First-principles data

HSE06 gives WC-type MoC (+3% biaxial strain in the (10-10) plane, other dimensions held) (remark: without LO-TO splitting) a top zone-centre optical mode of 570 cm⁻¹.
PET-OMat-S (machine-learned potential) gives tetragonal BaRu$_{2}$Sb$_{2}$ [#139] (remark: without LO-TO splitting) a top zone-centre optical mode of 230 cm⁻¹.
PBEsol predicts that D022 VPt$_{3}$ [#139] (+0.75% uniaxial strain along [110]) (remark: without LO-TO splitting) has a top zone-centre optical mode of 182 cm⁻¹.
r2SCAN predicts that monoclinic MoAs$_{2}$ [#12] (remark: without LO-TO splitting) has a top zone-centre optical mode of 303 cm⁻¹.
PBEsol gives cubic GeAs$_{2}$ [#205] (remark: without LO-TO splitting) a top zone-centre optical mode of 247 cm⁻¹.
PBEsol gives monoclinic Pt$_{2}$SiGe$_{2}$ [#8] (remark: without LO-TO splitting) a top zone-centre optical mode of 395 cm⁻¹.
PBEsol predicts that tetragonal InAlP$_{2}$ [#115] (+3% biaxial strain in the (100) plane, other dimensions held) (remark: without LO-TO splitting) has a top zone-centre optical mode of 400 cm⁻¹.
PET-OMat-S (machine-learned potential) predicts that orthorhombic BiMoN$_{3}$ [#63] (-2% biaxial strain in the (001) plane) (remark: without LO-TO splitting) has a top zone-centre optical mode of 843 cm⁻¹.
r2SCAN predicts that tetragonal MgMoNi$_{2}$C [#123] (on the lattice of MgFeNi2C) (remark: without LO-TO splitting) has a top zone-centre optical mode of 862 cm⁻¹.
PBEsol gives trigonal Ba$_{3}$TiSn$_{2}$O$_{9}$ [#164] (remark: without LO-TO splitting) a top zone-centre optical mode of 740 cm⁻¹.
PET-MAD-S 1.6 (machine-learned potential) gives stannite CuZn2InS4 [I-42m] (+1.6% uniaxial strain along [110]) (remark: without LO-TO splitting) a top zone-centre optical mode of 325 cm⁻¹.
rigid-ion Morse (force field) predicts that orthorhombic Li$_{2}$SnO$_{3}$ [#65] (remark: without LO-TO splitting) has a top zone-centre optical mode of 743 cm⁻¹.
PBEsol gives tetragonal V$_{2}$Ga [#139] (remark: without LO-TO splitting) a top zone-centre optical mode of 269 cm⁻¹.
PBEsol gives rhombohedral AgIn$_{2}$ [#166] (remark: without LO-TO splitting) a top zone-centre optical mode of 120 cm⁻¹.
PET-OMat-S (machine-learned potential) predicts that tetragonal MgScPt [#107] (remark: without LO-TO splitting) has a top zone-centre optical mode of 321 cm⁻¹.
PET-OMat-S (machine-learned potential) predicts that L10 MnPd [P4/mmm] (remark: not the ground state; without LO-TO splitting) has a top zone-centre optical mode of 203 cm⁻¹.
MACE-MPA-0 (machine-learned potential) gives trigonal Zr$_{2}$TaSiC$_{4}$ [#156] (+1.5% biaxial strain in the (11-20) plane) (remark: without LO-TO splitting) a top zone-centre optical mode of 633 cm⁻¹.
LDA gives Tl3Ga3S3Te2Se [P31m] (remark: without LO-TO splitting) a top zone-centre optical mode of 258 cm⁻¹.
r2SCAN predicts that Hg2Cd2Se2TeS [P1] (remark: without LO-TO splitting) has a top zone-centre optical mode of 257 cm⁻¹.
PET-OMAD-S (machine-learned potential) gives orthorhombic La$_{2}$Ag$_{4}$ZnIn$_{3}$ [#38] (+2.25% shear strain between [100] and [010]) (remark: without LO-TO splitting) a top zone-centre optical mode of 220 cm⁻¹.
PBEsol gives monoclinic VPt$_{2}$Ni$_{2}$ [#12] (remark: without LO-TO splitting) a top zone-centre optical mode of 245 cm⁻¹.
PBEsol predicts that orthorhombic In$_{2}$Ga$_{3}$BP$_{6}$ [#25] (on the lattice of In2Ga3BAs6) (remark: without LO-TO splitting) has a top zone-centre optical mode of 554 cm⁻¹.
PET-OMAD-S (machine-learned potential) gives rhombohedral RbCl [#160] (remark: without LO-TO splitting) a top zone-centre optical mode of 147 cm⁻¹. Experiment gives RbCl (Fm-3m) a highest zone-centre phonon of 118 cm⁻¹ (film, far-infrared transmission).
SevenNet-l3i5 (machine-learned potential) gives orthorhombic BaSrAg$_{4}$Ge$_{2}$Si$_{2}$ [#38] (+1.5% biaxial strain in the (001) plane) (remark: without LO-TO splitting) a top zone-centre optical mode of 320 cm⁻¹.
HISS predicts that Ga2Al2As3Sb [C2] (-3% biaxial strain in the (001) plane, other dimensions held) (remark: without LO-TO splitting) has a top zone-centre optical mode of 398 cm⁻¹.
PET-OMAD-S (machine-learned potential) predicts that Cd5ZnSSe5 [R3] (remark: without LO-TO splitting) has a top zone-centre optical mode of 272 cm⁻¹.
CHGNet 0.3.0 (machine-learned potential) gives monoclinic Sn$_{5}$GeSi$_{3}$C$_{3}$ [#8] (+2% biaxial strain in the (010) plane) (remark: without LO-TO splitting) a top zone-centre optical mode of 526 cm⁻¹.
r2SCAN gives rhombohedral Ca$_{4}$MgSe$_{5}$ [#166] (remark: without LO-TO splitting) a top zone-centre optical mode of 287 cm⁻¹.
r2SCAN gives tetragonal YTaO$_{4}$ [#141] (remark: without LO-TO splitting) a top zone-centre optical mode of 933 cm⁻¹. In the lab, YTaO4 (M fergusonite (monoclinic)) shows a highest zone-centre phonon of 825 cm⁻¹ (Raman-active modes only, Raman spectroscopy).
r2SCAN gives In3AsSb2 [P63mc] (remark: without LO-TO splitting) a top zone-centre optical mode of 209 cm⁻¹.
MACE-MPA-0+D3(BJ) (machine-learned potential) gives orthorhombic Sb2Se3 [Pnma] (+2% uniaxial strain along [001], other dimensions held) (remark: without LO-TO splitting) a top zone-centre optical mode of 204 cm⁻¹. Experiment gives Sb2Se3 (Pnma) a highest zone-centre phonon of 213 cm⁻¹ (at 300 K, by Raman spectroscopy, on a single crystal).
PBEsol gives hexagonal GdCuO$_{2}$ [#194] (at 3 GPa) (remark: without LO-TO splitting) a top zone-centre optical mode of 741 cm⁻¹.